Calculated properties

r²SCAN+rVV10 run on F3OPa (Pnma) finished: E_f = -3.94 eV/atom
DFT (r2SCAN) run on Re2Ni3Ge (P-3m1) finished: atomic volume = 12.6 Å³ per atom
vdW-DF3-opt2 run on rhombohedral ClOY finished: net spin moment = 0.00 Bohr magnetons per atom
hybrid DFT (HSE06) run on Ba3Mg3Bi4 intermetallic (I-43d) finished: calculated smallest direct gap = 0.80 eV
r²SCAN+rVV10 run on rubidium calcium lead bromide (Rb2CaPbBr6) (C2/m) finished: net spin moment = 0.00 Bohr magnetons per atom
r²SCAN+rVV10 run on K2(SO3F)(HSO4)·2H2O (Pc) finished: density ρ = 2.19 g/cm^3, decomposition energy ΔEd (compound minus competing phases) = 49 meV/atom, atomization energy per atom = 4.00 eV/atom
r²SCAN+U run on NaMn4O8 (P2) (remark: the magnetic order is undecided) finished: net spin moment = 0.00 Bohr magnetons per atom
r²SCAN+rVV10 run on cesium scandium indium selenide (CsSc2InSe4) (R-3m) finished: net spin moment = 0.00 Bohr magnetons per atom
r²SCAN+rVV10 run on C3K2Mg2O9 (R32) finished: density ρ = 2.89 g/cm^3, atomization energy per atom = 5.51 eV/atom
a learned potential, on a structure that the potential relaxed and DFT didn't run on Li3Ga2BH12 (C2) finished: mean atomic volume of the structure optimised with a machine-learned potential and not with DFT = 10.55 Å³ per atom, formation energy from a machine-learning potential on its own relaxed structure without DFT relaxation = -0.199 eV/atom, ΔE_MLIP vs. competing phases (MLIP-relaxed, not DFT-relaxed) = 35 meV/atom
DFT (r2SCAN) run on ThCuGa intermetallic (P6_3mc) finished: E_f = -0.47 eV/atom
DFT (r2SCAN) run on Ge (P-3m1) finished: density ρ = 5.29 g/cm^3, decomposition energy ΔEd (compound minus competing phases) = 127 meV/atom, atomization energy per atom = 3.75 eV/atom, density of states at the Fermi level = 0.13 per eV per atom; vs experimental value: Ge (Fd-3m): cohesive energy = 4.07 eV per atom (sublimation energy); Ge (fcc, Fd-3m): density = 5.32 g/cm³ (293 K)
r²SCAN+rVV10 run on Rb2Te (P-62m) finished: E_f = -1.20 eV/atom
r²SCAN+rVV10 run on molybdenum cobalt boride (Mo3CoB3) (Cmcm) finished: E_f = -0.50 eV/atom
r²SCAN+U run on lithium iron oxide (Li2FeO4) (I-42d) finished: atomic volume = 11.4 Å³ per atom
r²SCAN+U+rVV10 run on MnTaF8 (Cmmm) finished: calculated smallest direct gap = 2.66 eV
r²SCAN+U run on B3FeO6 (P6_3/m) finished: maximum local magnetic moment = 4.05 μB, spontaneous magnetization = 0.00 T, energetic preference for ferromagnetism over the lowest-lying alternative ordering = -1 meV per magnetic atom
r²SCAN+U+rVV10 run on lithium cobalt chloride (Li2CoCl4) (Cmmm) finished: net spin moment = 0.00 Bohr magnetons per atom; vs experimental value: saturation moment per atom = 0.34 μB (powder, in a saturating field, 2.5 K, SQUID magnetisation at 70 kOe)
DFT (r2SCAN) run on lithium germanide (LiGe) (P4/mmm) finished: E_f = -0.26 eV/atom
DFT (r2SCAN) run on Tb3Os intermetallic (P4_2/n), spin-paired calculation finished: density ρ = 10.59 g/cm^3, density of states at the Fermi level = 1.106 per eV per atom
DFT (r2SCAN) run on LiSbO3 (R3c) finished: atomic volume = 10.2 Å³ per atom; vs experimental value: LiSbO3 (Pnna): volume = 10.78 Å³/atom (diffraction)
r²SCAN+rVV10 run on PbBrCl (Pnma) finished: net spin moment = 0.00 Bohr magnetons per atom
DFT (r2SCAN) run on titanium iridium germanide (TiIrGe) (Pnma), spin-paired calculation finished: modulus of rigidity = 82 GPa, Young modulus = 216 GPa
DFT (r2SCAN) run on lanthanum rhodium boride (LaRh3B) (Pm-3m) finished: density ρ = 9.86 g/cm^3, decomposition energy ΔEd (compound minus competing phases) = -38 meV/atom, atomization energy per atom = 6.02 eV/atom, density of states at the Fermi level = 0.57 per eV per atom
HSE06+D3 run on Au3BrS (R3m) finished: calculated smallest direct gap = 3.02 eV, density ρ = 9.55 g/cm^3, decomposition energy ΔEd (compound minus competing phases) = 137 meV/atom
DFT (r2SCAN) run on calcium titanium rhenium oxide (Ca2TiReO6) (P-1) finished: density ρ = 5.55 g/cm^3, atomization energy per atom = 6.14 eV/atom
DFT (r2SCAN) run on lead molybdenum oxide (Pb2MoO5) (C2/m) finished: atomic volume = 17.5 Å³ per atom; vs experimental value: volume = 16.98 Å³/atom (diffraction)
DFT (r2SCAN) run on molybdenum cobalt boride (MoCoB2) (Pnma) finished: atomic volume = 9.0 Å³ per atom
DFT (r2SCAN) run on LiAuTe2O8 (C2/m), no spin finished: E_f = -0.89 eV/atom
DFT (r2SCAN) run on thorium manganese iron silicide (Th5Mn2Fe4Si6) (I4mm) finished: atomic volume = 18.8 Å³ per atom
DFT (r2SCAN) run on barium strontium nickel oxide (Ba2Sr2Ni3O9) (C2) finished: calculated smallest direct gap = 0.81 eV
r²SCAN+D4 run on Br2FSb (Cm) finished: atomic volume = 29.3 Å³ per atom